BaNb2O6 (P4/mmm); LAK; theoretical band gap 2.13 eV; vs measured: BaNb2O6 (C2221): band gap = 3.77 eV (powder, diffuse reflectance)